tetragonal PaON (space group #129) by HSE => calculated direct band gap 3.10 eV
monoclinic ZrVO7P (space group #12) by r²SCAN => calculated direct band gap 3.01 eV
monoclinic La2NBrCl2 (space group #15) by r²SCAN => calculated direct band gap 3.86 eV
trigonal InTeCl (indium telluride chloride) (space group #156) by HSE06+D3 => calculated direct band gap 2.55 eV, theoretical density 4.50 g/cm^3, energy relative to competing phases 60 meV atom⁻¹
trigonal Lu2O2Te (space group #164) by HSE => calculated direct band gap 1.19 eV
triclinic Nb2Se3Cl4 (space group #1) by HSE => calculated direct band gap 2.29 eV
tetragonal As8O4 (space group #121) by HSE => calculated direct band gap 1.86 eV
RbPb4CuTe5 (space group I-4) by HSE => calculated direct band gap 1.67 eV
monoclinic Li2Ge3ON4 (space group #8) by HSE => calculated direct band gap 3.28 eV
monoclinic CoP2 (cobalt diphosphide) (space group #14) by HSE => calculated direct band gap 0.77 eV; vs lab value: band gap = 0.34 eV (powder, temperature dependence of resistivity)
triclinic NbGa3Ra3Si2O14 (space group #1) by r²SCAN => calculated direct band gap 4.00 eV
trigonal Sn2BO3Cl (space group #150) by HSE => calculated direct band gap 3.90 eV
thortveitite-type magnesium diphosphate by HSE => calculated direct band gap 7.76 eV, theoretical density 3.14 g/cm^3, energy relative to competing phases 6 meV atom⁻¹; vs lab value: Mg2P2O7 (monoclinic, P21/c): density = 3.058 g/cm³
Sr2ZrTiO6 (space group P21/c) by HSE => calculated direct band gap 4.28 eV
Tl3BrCl2 (space group P-3m1) by r²SCAN => calculated direct band gap 2.42 eV
monoclinic K2Ti6O13 (potassium hexatitanate) (space group #12) by r²SCAN => calculated direct band gap 3.12 eV
beta-copper thiocyanate (space group #186) by HSE => calculated direct band gap 3.66 eV; vs lab value: CuSCN (rhombohedral beta-CuSCN, R3m): smallest direct gap = 3.84 eV (film, UV-vis absorption)
monoclinic AlInCl6 (space group #5) by HSE => calculated direct band gap 5.30 eV
orthorhombic Li2SiO3 (lithium metasilicate) (space group #36) by HSE => calculated direct band gap 7.49 eV, theoretical density 2.54 g/cm^3, energy relative to competing phases -38 meV atom⁻¹; vs lab value: density = 2.54 g/cm³ (single crystal)
cubic SrKSb (space group #216) by HSE => calculated direct band gap 2.17 eV
rhombohedral AgSiP (space group #160) by HSE => calculated direct band gap 1.73 eV, theoretical density 4.43 g/cm^3, energy relative to competing phases 40 meV atom⁻¹
kesterite CZGS (space group #82) by HSE => calculated direct band gap 1.91 eV; vs lab value: band gap = 2.11 eV (10 K, optical transmission)
orthorhombic AgK2As (space group #63) by HSE => calculated direct band gap 1.95 eV
orthorhombic PbGe2S3 (space group #36) by vdW-DF3-opt2 => calculated direct band gap 0.79 eV
orthorhombic Ba2RaO2Te (space group #71) by r²SCAN => calculated direct band gap 2.21 eV
tetragonal InPb2I5 (space group #140) by HSE => calculated direct band gap 2.45 eV
wurtzite MgSe (space group P63mc) by HSE => calculated direct band gap 3.68 eV; vs lab value: MgSe (zinc blende, F-43m): band gap = 4.05 eV (300 K)
monoclinic HfSeS (space group #11) by HSE => calculated direct band gap 1.69 eV
monoclinic NaSbSe2 (space group #15) by HSE => calculated direct band gap 1.26 eV, theoretical density 4.55 g/cm^3, energy relative to competing phases -56 meV atom⁻¹; vs lab value: NaSbSe2 (Fm-3m): band gap = 1.3 eV (298 K, approximate); NaSbSe2 (β, NaCl type, high-temperature modification, Fm-3m): density = 4.68 g/cm³ (directly measured, not X-ray density)
HgB2S4 (space group P-1) by HSE => calculated direct band gap 3.70 eV
hexagonal AgBaSb (space group #194) by HSE => calculated direct band gap 1.03 eV
IrSbTe (space group P213) by HSE => calculated direct band gap 1.60 eV